| crystal | space group | experiment | method | cell volume per atom [Å3/atom] |
|---|---|---|---|---|
| KNb<sub>5</sub>O<sub>13</sub> | Pbcm | volume = 13.42 Å³/atom (150 K, diffraction) | r2SCAN meta-GGA | 13.6 |
| CeSiO<sub>4</sub> | I4<sub>1</sub>/amd | volume = 12.49 Å³/atom (diffraction) | r2SCAN meta-GGA | 12.7 |
| CeP$_{2}$Ru$_{2}$ | I4/mmm | - | r2SCAN meta-GGA | 16.1 |
| Ac<sub>2</sub>HfO<sub>5</sub> | Pnma | - | r2SCAN meta-GGA | 15.5 |
| Li<sub>2</sub>PtSi<sub>2</sub> | I4<sub>1</sub>/amd | - | r2SCAN meta-GGA | 14.5 |
| Ba<sub>2</sub>ZnTeO<sub>6</sub> | Fm-3m | - | r2SCAN+rVV10 | 13.4 |
| Li<sub>6</sub>BeSi<sub>2</sub> | P3m1 | - | r2SCAN meta-GGA | 13.4 |
| InI | Immm | InI (Cmcm): volume = 37.35 Å³/atom (diffraction) | r2SCAN+rVV10 | 40.4 |
| NaAsF<sub>6</sub> | C2 | - | r2SCAN meta-GGA | 14.2 |
| CaLuNi<sub>2</sub>P<sub>2</sub> | P6<sub>3</sub>/mmc | - | r2SCAN meta-GGA | 16.8 |
| BiInTeSe2 | P63mc | - | HSE06+D3 | 27.3 |
| Li<sub>3</sub>C | C2/m | - | r2SCAN meta-GGA | 14.7 |
| BSeS | Aea2 | - | r2SCAN meta-GGA | 17.9 |
| HfH | P-3m1 | - | r2SCAN meta-GGA | 12.3 |
| K<sub>2</sub>AgAuI<sub>4</sub> | Fmm2 | - | r2SCAN+rVV10 | 37.9 |
| Ra<sub>7</sub>BaPt | I4mm | - | r2SCAN meta-GGA | 65.7 |